* Ta2TiRh9 in P-3m1: r2SCAN meta-GGA average DOS within approximately ±0.4 eV of the Fermi level 0.615 states/eV per atom
* pyrochlore V2Lu2O7 in Fd-3m, uniaxial strain ε = -1.2% along [110]: r2SCAN+D3(BJ) average DOS within approximately ±0.4 eV of the Fermi level 0.217 states/eV per atom, spin polarisation near the Fermi level 99.97 %, highest spin moment of any atom 0.883 μ_B, strain energy 1.253 meV/atom, σ (uniaxial, tension positive) -3.083 GPa; vs experiment: unstrained V2Lu2O7 (Fd-3m): ordered moment 0.95 μB (powder, for V, 5 K, SQUID saturation moment per V)
* orthorhombic Bi2In2Cd3Mg in Fmmm: optB88-vdW average DOS within approximately ±0.4 eV of the Fermi level 0.427 states/eV per atom
* monoclinic GaNbTaB in Cm: WC average DOS within approximately ±0.4 eV of the Fermi level 0.352 states/eV per atom
* orthorhombic tantalum disilicide (TaSi2) in Fddd: r2SCAN meta-GGA average DOS within approximately ±0.4 eV of the Fermi level 0.251 states/eV per atom, largest normal-mode wavenumber at the simulation cell's Brillouin-zone center 437.3 1/cm
* rhombohedral In6AuCu2Pd3 in R-3: HSE06 hybrid DFT average DOS within approximately ±0.4 eV of the Fermi level 0.363 states/eV per atom, largest normal-mode wavenumber at the simulation cell's Brillouin-zone center 206.4 1/cm, enthalpy of mixing ΔH_mix from the P-3m1 end members PdAuIn2 and PdCuIn2 6.334 meV/atom
* orthorhombic indium metal (In) in Cmcm: BEEF-vdW average DOS within approximately ±0.4 eV of the Fermi level 0.494 states/eV per atom, direction-averaged Drude plasma frequency 8.671 eV, orientationally averaged ρλ figure of merit 8.962 10⁻¹⁶ Ω m²; vs experiment: In (I4/mmm): plasma energy 10.9 eV (unrestricted Drude plus two-Lorentz fit)
* cubic Cu3HfS4 in P-43m: DFT-LDA average DOS within approximately ±0.4 eV of the Fermi level 0.729 states/eV per atom
* trigonal Mo3SnS6Te2 in P3m1: BEEF-vdW average DOS within approximately ±0.4 eV of the Fermi level 0.143 states/eV per atom
* Cd4S2TeSe in I-4m2: LAK average DOS within approximately ±0.4 eV of the Fermi level 0.179 states/eV per atom
* CrPd2Ni3P3 in Amm2: rMS-RPBEl average DOS within approximately ±0.4 eV of the Fermi level 0.392 states/eV per atom, spin polarisation near the Fermi level -7.69 %, highest spin moment of any atom 2.249 μ_B, enthalpy of mixing ΔH_mix from the P-62m end members PdNiP and CrNiP -15.60 meV/atom
* ZrNbGa in I4/mmm: WC average DOS within approximately ±0.4 eV of the Fermi level 0.791 states/eV per atom
* trigonal Ga2AlPt9 in P-3m1: r2SCAN meta-GGA average DOS within approximately ±0.4 eV of the Fermi level 0.575 states/eV per atom, largest normal-mode wavenumber at the simulation cell's Brillouin-zone center 227.7 1/cm, enthalpy of mixing ΔH_mix from the Pm-3m end members Pt3Al and Pt3Ga 0.364 meV/atom
* cubic In5Al3Pd4 in P-43m: TPSS average DOS within approximately ±0.4 eV of the Fermi level 0.396 states/eV per atom
* SrInN in P4/nmm: SG4 average DOS within approximately ±0.4 eV of the Fermi level 0.167 states/eV per atom
* tetragonal Ru4Nb5Hf3 in I4/mmm, uniaxial strain ε = -1% along [001]: HSE06 hybrid DFT average DOS within approximately ±0.4 eV of the Fermi level 0.448 states/eV per atom
* ZrTi2Co6Ge3 in Immm: r2SCAN+rVV10 average DOS within approximately ±0.4 eV of the Fermi level 0.212 states/eV per atom, spin polarisation near the Fermi level 91.11 %, highest spin moment of any atom 1.195 μ_B, enthalpy of mixing ΔH_mix from the Fm-3m end members TiCo2Ge and ZrCo2Ge 10.81 meV/atom
* tetragonal Al3Cr8B in P422, fixed W8Al3B cell: r2SCAN meta-GGA average DOS within approximately ±0.4 eV of the Fermi level 0.787 states/eV per atom
* tetragonal Al6RhNi3Nb2 in I4mm, at a pressure of 10 GPa: r2SCAN+rVV10 average DOS within approximately ±0.4 eV of the Fermi level 0.429 states/eV per atom
* tetragonal PbMnSeTe in P4mm: rVV10+SOC (remark: not the ground state) average DOS within approximately ±0.4 eV of the Fermi level 0.248 states/eV per atom, highest spin moment of any atom 4.294 μ_B, maximum absolute local orbital moment 0.023 μ_B
* tetragonal TaVC2 in P4mm: r2SCAN meta-GGA average DOS within approximately ±0.4 eV of the Fermi level 0.451 states/eV per atom
* YAgGa2Al in F222: r2SCAN meta-GGA average DOS within approximately ±0.4 eV of the Fermi level 0.213 states/eV per atom
* monoclinic antimony(V) selenide (Sb2Se5) in C2/c: r2SCAN meta-GGA average DOS within approximately ±0.4 eV of the Fermi level 0.379 states/eV per atom
* tetragonal Rh2MgCaN2 in P4/mmm: DFT (PBEsol) average DOS within approximately ±0.4 eV of the Fermi level 0.487 states/eV per atom, largest normal-mode wavenumber at the simulation cell's Brillouin-zone center 822.9 1/cm
* monoclinic Cu2GeSeTe2 in Cm: r2SCAN+D3(BJ)-ATM average DOS within approximately ±0.4 eV of the Fermi level 0.257 states/eV per atom
* monoclinic Sn2Ca in P21/m: HISS average DOS within approximately ±0.4 eV of the Fermi level 0.432 states/eV per atom
* Zr4Ta4ZnAu3 in I4mm: SOGGA average DOS within approximately ±0.4 eV of the Fermi level 0.821 states/eV per atom
* monoclinic Al6WMoTi4 in C2/m: HSE12s+SOC average DOS within approximately ±0.4 eV of the Fermi level 0.504 states/eV per atom
* monoclinic SiGe4C in Cm: r2SCAN meta-GGA average DOS within approximately ±0.4 eV of the Fermi level 0.047 states/eV per atom, largest normal-mode wavenumber at the simulation cell's Brillouin-zone center 647.5 1/cm, enthalpy of mixing ΔH_mix from the Imm2 end members Si5C and Ge5C 35.56 meV/atom
* tetragonal AuAgPt2Zr8 in I4/mmm, -0.8% (100) biaxial strain: r2SCAN+SOC average DOS within approximately ±0.4 eV of the Fermi level 0.594 states/eV per atom
* monoclinic SnNi10Sb in C2/m: LAK average DOS within approximately ±0.4 eV of the Fermi level 1.292 states/eV per atom
* monoclinic Zr3HfGeSi in C2: DFT (PBEsol) average DOS within approximately ±0.4 eV of the Fermi level 0.564 states/eV per atom, largest normal-mode wavenumber at the simulation cell's Brillouin-zone center 330.0 1/cm, enthalpy of mixing ΔH_mix from the I422 end members Hf4GeSi and Zr4GeSi 1.259 meV/atom